Computed values

| compound | symmetry | case | method | remark | result | measured |
|---|---|---|---|---|---|---|
| Mn1 O1 Zr3 | #221 | uniaxial [110] strain of -2% | HSE | - | DOS near E_F (about ±0.2 eV) 0.517 states/eV per atom; spin polarization near the Fermi level -33.73 %; largest atomic spin magnetic moment 4.414 μB; elastic strain energy 3.992 meV/atom; σ (uniaxial, tension positive) -3.653 GPa | - |
| Mn4 Nb1 Ti1 | #216 | - | LDA | - | DOS near E_F (about ±0.2 eV) 1.732 states/eV per atom; largest atomic spin magnetic moment 0.000 μB | - |
| Sr4SbTe2Cl | I4/mmm | +2.4% biaxial strain in the (100) plane | SevenNet-0+D3(BJ) (machine-learned potential) | - | elastic strain energy 8.839 meV/atom; mean in-plane normal stress in the tension-positive convention 1.634 GPa | - |
| Ca2 F2 S1 | #164 | [0001], [1-100] shear strain component = +1.5% | vdW-DF2 | - | softest optical mode frequency at q = 0 (negative if unstable) 146.4 cm-1 | - |
| copper aluminium disulphide (CuAlS2) | #194 | - | PBE0 | - | theoretical electronic band gap 3.16 eV | CuAlS2 (I-42d): band gap = 3.49 eV (300 K, optical) |
| CsRbLi2ZrSe4 | P2 | - | GGA-PBEsol | - | volume 30.0 A^3/atom | - |
| Br3 F1 H2 I3 Sc3 | #8 | - | SevenNet-l3i5+D3(BJ) (machine-learned potential) | - | volume 22.0 A^3/atom | - |
| Cs4 S1 Se1 | #123 | - | GW (G0W0 from PBEsol) | - | theoretical electronic band gap 3.11 eV | - |
| Cr1 Ni2 S4 | #121 | - | r²SCAN | doubtful: it includes the strain energy of another functional's geometry | formation energy -0.53 eV atom⁻¹ | - |
| zirconium oxide (ZrO2) | #137 | +2% isotropic strain within the (100) plane | PET-MAD-S 1.6 (machine-learned potential) | - | volume 11.6 A^3/atom | unstrained ZrO2 (P42/nmc): volume = 11.16 Å³/atom (diffraction) |
| Al2 Ga1 In1 O6 | #148 | uniaxial [0001] strain of -0.5% | PET-OMAD-S (machine-learned potential) | - | isotropic average of the lattice thermal conductivity tensor at 300 K 8.656 W m⁻¹ K⁻¹; lattice contribution to the thermal conductivity normal to the c axis at 300 K 9.402 W m⁻¹ K⁻¹; κ_ph ∥ c at 300 K 7.164 W m⁻¹ K⁻¹; average lattice thermal conductivity of the isotopically pure crystal at 300 K 8.678 W m⁻¹ K⁻¹ | - |
| Hf5 S6 Ti1 | #189 | - | GGA-PBEsol | - | softest optical mode frequency at q = 0 (negative if unstable) 131.5 cm-1 | - |
| Fe1 Rh1 Zr2 | #65 | - | r²SCAN | - | volume 17.0 A^3/atom | - |
| Cd1 Se4 Zn3 | #115 | - | CHGNet 0.3.0 (machine-learned potential) | - | volume 25.1 A^3/atom | - |
| B1 In1 Sb2 | #115 | uniaxial [001] strain of -0.8% | r²SCAN | - | volume 25.8 A^3/atom | - |
| SrPtSi3 | Fmm2 | - | HSEsol | - | volume 18.0 A^3/atom | - |